Calculated properties

At the DFT (r2SCAN) level, AgInTe2 [No. 122] (temperature: 300) shows a lattice thermal conductivity in its best direction at 300 K by the Boltzmann equation in r2SCAN of 2.04 W/(m K), a mean lattice thermal conductivity with one isotope of each element at 300 K by the Boltzmann equation in r2SCAN of 1.90 W/(m K), a share of the heat-carrying phonons' scattering that is by four-phonon collisions in r2SCAN at 300 K of 31 %, a free path beyond which half of the heat is carried at 300 K by the Boltzmann equation in r2SCAN of 141.5 nm, a lattice thermal conductivity along a at 300 K by the Boltzmann equation in r2SCAN of 1.83 W/(m K) and a lattice thermal conductivity along b at 300 K by the Boltzmann equation in r2SCAN of 1.83 W/(m K). Experiment gives AgInTe2 (I-42d) a thermal conductivity of 2.05 W/(m K) (polycrystal, 295 K, laser flash).

At the r2SCAN+rVV10 level, Ag3NbSe4 [P-43m] (temperature: 300) shows a lattice thermal conductivity in its best direction at 300 K by the Boltzmann equation in r2SCAN of 1.61 W/(m K), a mean lattice thermal conductivity with one isotope of each element at 300 K by the Boltzmann equation in r2SCAN of 1.61 W/(m K), a share of the heat-carrying phonons' scattering that is by four-phonon collisions at 300 K by the Boltzmann equation in r2SCAN of 39.4 %, a free path beyond which half of the heat is carried at 300 K by the Boltzmann equation in r2SCAN of 42.4 nm, a lattice thermal conductivity along a at 300 K by the Boltzmann equation in r2SCAN of 1.61 W/(m K) and a lattice thermal conductivity along b at 300 K by the Boltzmann equation in r2SCAN of 1.61 W/(m K).

At the DFT (r2SCAN) level, AgZn2AlO4 [No. 121] shows a lattice thermal conductivity in its best direction at 300 K by the Boltzmann equation in r2SCAN of 4.56 W/(m K).

According to DFT (r2SCAN), BaCa2O3 [No. 164] has a lattice thermal conductivity in its best direction at 300 K by the Boltzmann equation in r2SCAN of 4.32 W/(m K).

At the r2SCAN+rVV10 level, 2H-MoS2 [P63/mmc] shows a lattice thermal conductivity in its best direction at 300 K by the Boltzmann equation in r2SCAN of 100.12 W/(m K).

At the DFT (r2SCAN) level, MgAl2O4 spinel [No. 227] (temperature: 300) shows a lattice thermal conductivity in its best direction at 300 K by the Boltzmann equation in r2SCAN of 35.82 W/(m K), a mean lattice thermal conductivity with one isotope of each element at 300 K by the Boltzmann equation in r2SCAN of 36.27 W/(m K), a share of the heat-carrying phonons' scattering that is by four-phonon collisions at 300 K by the Boltzmann equation in r2SCAN of 2.6 %, a free path beyond which half of the heat is carried at 300 K by the Boltzmann equation in r2SCAN of 87.3 nm, a lattice thermal conductivity along a at 300 K by the Boltzmann equation in r2SCAN of 35.82 W/(m K) and a lattice thermal conductivity along b at 300 K by the Boltzmann equation in r2SCAN of 35.82 W/(m K). In the lab, MgAl2O4 (Fd-3m) shows a thermal conductivity of 14.6 W/(m K) (spinel, 298 K).

According to DFT (r2SCAN), Pt2TiO6 [No. 58] has a lattice thermal conductivity in its best direction at 300 K by the Boltzmann equation in r2SCAN of 27.09 W/(m K).

At the DFT (r2SCAN) level, AlCrP2O2N4 [No. 11] (temperature: 300, grain: 20) (remark: without scattering by spins) shows a lattice thermal conductivity in its best direction at 300 K by the Boltzmann equation in r2SCAN of 89.99 W/(m K), a mean lattice thermal conductivity with one isotope of each element at 300 K by the Boltzmann equation in r2SCAN of 63.07 W/(m K), a lattice thermal conductivity along a at 300 K by the Boltzmann equation in r2SCAN of 37.53 W/(m K), a lattice thermal conductivity along b at 300 K by the Boltzmann equation in r2SCAN of 89.99 W/(m K) and a lattice thermal conductivity along c at 300 K by the Boltzmann equation in r2SCAN of 61.14 W/(m K).

At the DFT (r2SCAN) level, NaCu3TiSe4 [No. 215] (temperature: 300) shows a lattice thermal conductivity in its best direction at 300 K by the Boltzmann equation in r2SCAN of 1.60 W/(m K), a mean lattice thermal conductivity with one isotope of each element at 300 K by the Boltzmann equation in r2SCAN of 1.61 W/(m K), a share of the heat-carrying phonons' scattering that is by four-phonon collisions at 300 K by the Boltzmann equation in r2SCAN of 14.4 %, a free path beyond which half of the heat is carried at 300 K by the Boltzmann equation in r2SCAN of 12.1 nm, a lattice thermal conductivity along a at 300 K by the Boltzmann equation in r2SCAN of 1.60 W/(m K) and a lattice thermal conductivity along b at 300 K by the Boltzmann equation in r2SCAN of 1.60 W/(m K).

According to r2SCAN+rVV10, CdAs2 [No. 98] has a lattice thermal conductivity in its best direction at 300 K by the Boltzmann equation in r2SCAN of 5.51 W/(m K).

According to DFT (r2SCAN), Cu2BeSiSe4 [No. 121] (temperature: 300) has a lattice thermal conductivity in its best direction at 300 K by the Boltzmann equation in r2SCAN of 8.72 W/(m K), a mean lattice thermal conductivity with one isotope of each element at 300 K by the Boltzmann equation in r2SCAN of 8.15 W/(m K), a share of the heat-carrying phonons' scattering that is by four-phonon collisions at 300 K by the Boltzmann equation in r2SCAN of 12.5 %, a free path beyond which half of the heat is carried at 300 K by the Boltzmann equation in r2SCAN of 102.4 nm, a lattice thermal conductivity along a at 300 K by the Boltzmann equation in r2SCAN of 8.72 W/(m K) and a lattice thermal conductivity along b at 300 K by the Boltzmann equation in r2SCAN of 8.72 W/(m K).

At the DFT (r2SCAN) level, γ-Y2Si2O7 [P21/c] shows a lattice thermal conductivity in its best direction at 300 K by the Boltzmann equation in r2SCAN of 6.59 W/(m K).